Computed values

crystal & symmetry & system & experiment & method & cell volume per atom [Å³/atom] \\
\hline
GeSi$_3$C$_3$Sn & Pm & - & - & LDA & 14 \\
TaNbAsP & Cm & +2.4% uniaxial strain along [010] & - & PBE & 17 \\
cubic CdSe & F$\bar{4}$3m & +2% isotropic strain within the (001) plane & unstrained CdSe (P63mc): volume 28.05 Å³/atom (diffraction) & r2SCAN+rVV10 & 29 \\
Ge$_2$SbAlTe$_5$ & P3m1 & - & - & rev-vdW-DF2 & 28 \\